First-principles data

PBE+D2 gives AgMg₂ (I4/mmm, no. 139) a DOS within ~0.2 eV of EF of 0.264 states/eV per atom and an average electron speed at the Fermi level of 11.79 10⁵ m/s.

vdW-DF gives MnCo3 (Pmmm) a DOS within ~0.2 eV of EF of 1.602 states/eV per atom, an average electron speed at the Fermi level of 1.972 10⁵ m/s, a spin polarization near EF of 4.52 % and a maximum local spin moment of 1.425 Bohr magnetons. Experimentally, Co0.75Mn0.25 (alloy, Fm-3m) has an ordered moment of 0.6 μB (for Co, average moment).

DFT-PBEsol predicts that the CuMgSb₂Sr (112̄0) surface (P3m1, no. 156) (film thickness 8.9 Å) (remark: doubtful) has a DOS within ~0.2 eV of EF of 0.225 states/eV per atom.

DFT-r2SCAN gives the (11-20) surface of HfZrCO (R3m) (9.7 Å film) a DOS within ~0.2 eV of EF of 0.357 states/eV per atom.

DFT-PBE gives a (110) film of GaSb (about 13 Å thick, with N for the outermost Sb) a DOS within ~0.2 eV of EF of 0.371 states/eV per atom.

DFT-PBE gives the (11-20) surface of PdNi (P-6m2) (6.8 Å film) (remark: doubtful) a DOS within ~0.2 eV of EF of 1.636 states/eV per atom.

DFT-PBEsol gives MoNW (P2/m, no. 10) a DOS within ~0.2 eV of EF of 0.559 states/eV per atom.

PW91+SOC gives CGePbSn (R3m, no. 160) a DOS within ~0.2 eV of EF of 0.193 states/eV per atom.

rev-vdW-DF2 gives the N₆NbTi₅ (100) surface (C2/m, no. 12) (film thickness 19.1 Å) a DOS within ~0.2 eV of EF of 0.433 states/eV per atom.

DFT (LDA) gives TiVGe4 (F222) a DOS within ~0.2 eV of EF of 0.462 states/eV per atom.

DFT-PBEsol predicts that the C11b niobium disilicide (100) surface (film thickness 8.2 Å) has a DOS within ~0.2 eV of EF of 0.534 states/eV per atom.

WC gives the GeNiPtSi (100) surface (Pmn2₁, no. 31) (film thickness 7.1 Å) a DOS within ~0.2 eV of EF of 0.455 states/eV per atom.